DFT results

Task: estimate the HSE06@PBE result for Cd3SeTe2 (space group P3m1, #156) (6 GPa).
Answer: computed VBM–CBM gap 1.2 eV

Task: estimate the DFT-LDA result for BaFCl (space group F-43m, #216) (remark: without LO-TO splitting).
Answer: highest-frequency Γ mode without LO–TO splitting 219 cm^-1

Q: What does MACE-MPA-0 (machine-learned potential) give for CuAl (space group Pm-3m, #221)?
A: The E − E(C2/m) is 61.49 meV atom⁻¹.

Q: What does PET-MAD-S 1.6 (machine-learned potential) give for Zr4Ge3Sn (space group P3m1)?
A: The min. optical phonon freq. at Γ (imag. as negative) is 43.56 cm^-1.

Q: What does PET-OMat-S (machine-learned potential) give for ordered VS1.75Se0.25 (space group R3m, #160)?
A: The min. optical phonon freq. at Γ (imag. as negative) is 81.76 cm^-1.

In experiments on unstrained FeCuSe2 (P-42c), the volume is 21.12 Å³/atom (diffraction).
Task: estimate the SevenNet-0 (machine-learned potential) result for FeCuSe2 (space group P-42m, #111) (+1.5% isotropic strain within the (001) plane).
Answer: volume per atom 21 Å³/atom

Q: What does GGA-PBE give for WNb (space group R-3m, #166) (remark: doubtful: it includes the strain energy of another functional's geometry)?
A: The heat of formation is 0.4 eV per atom.

Q: What does Stillinger-Weber (force field) give for zinc-blende ZnS?
A: The energy relative to the P63mc (form 1) phase is 0.00 meV atom⁻¹.

Task: estimate the DFT-LDA result for an atomically thin sheet of Sb2Se2Te (strained -0.8% along both in-plane axes).
Answer: computed minimum direct energy gap 0.918 eV

Q: What does r²SCAN give for GeSn5N8 (space group F-43m)?
A: The computed VBM–CBM gap is 0.8 eV.

Task: estimate the r²SCAN result for AlIn2P3 (space group P3m1, #156).
Answer: volume per atom 24 Å³/atom

Experiment gives FeSi (FeSi type, P213) a formation enthalpy of -19.2 kcal/mol.
Task: estimate the DFT-LDA result for FeSi (space group P6/mmm, #191).
Answer: heat of formation -0.4 eV per atom

Q: What does HSE06@PBE give for CsH2SbO4 (space group P21, #4) (-2.25% isotropic strain within the (001) plane)?
A: The computed VBM–CBM gap is 4.5 eV.

Q: What does GGA-PBE give for Ni3Pd3Rb4S8 (space group C2, #5) (+2% isotropic strain within the (001) plane)?
A: The energy difference ΔE with respect to the unstrained lattice is 1.808 meV atom⁻¹ and the mean biaxial stress (tension positive) is 0.568 GPa.

Task: estimate the GGA-PBEsol result for GaLiCs2Cl6 (space group P4/mmm, #123).
Answer: conduction-band effective mass 0.62 mₑ

Task: estimate the GGA-PBEsol result for InBeP (space group P4/nmm) (on the lattice of LiBeP).
Answer: average DOS within approximately ±0.2 eV of the Fermi level 0.433 states/eV per atom

Q: What does GGA-PBE give for ZrCu (space group Cm, #8) (+0.75% isotropic strain within the (001) plane)?
A: The volume per atom is 18 Å³/atom.

Q: What does r²SCAN give for ZnGaPS (space group R3m) (-1% biaxial strain in the (0001) plane)?
A: The energy difference ΔE with respect to the unstrained lattice is 2.570 meV atom⁻¹ and the mean biaxial stress (tension positive) is -1.933 GPa.

Task: estimate the DFT-LDA result for α-cristobalite SiO2 (space group P41212).
Answer: E − E(C2/c) -7.31 meV atom⁻¹

Task: estimate the MACE-MPA-0 (machine-learned potential) result for TaHfSr2O6 (space group C2/m, #12).
Answer: min. optical phonon freq. at Γ (imag. as negative) 48.86 cm^-1

Q: What does GGA-PBE give for Tl5Ni9B4 (space group P6/mmm, #191)?
A: The net magnetization is 0.0 μB per atom.

Task: estimate the GGA-PBE result for Ni3Mg2P (space group R-3m, #166) (+1.5% uniaxial deformation along [0001], cell otherwise fixed).
Answer: mean nearest-neighbour distance 2.456 Å, minimum distance from P to its nearest neighbors 2.333 Å and d_max from P to its first coordination shell 2.333 Å

Q: What does GGA-PBE give for ordered Sc0.8Ga0.2N (space group C2/m, #12)?
A: The heat of formation is -1.5 eV per atom.

Q: What does GGA-PBE give for Mo5Ge3 (space group I4/mcm, #140)?
A: The volume per atom is 15 Å³/atom.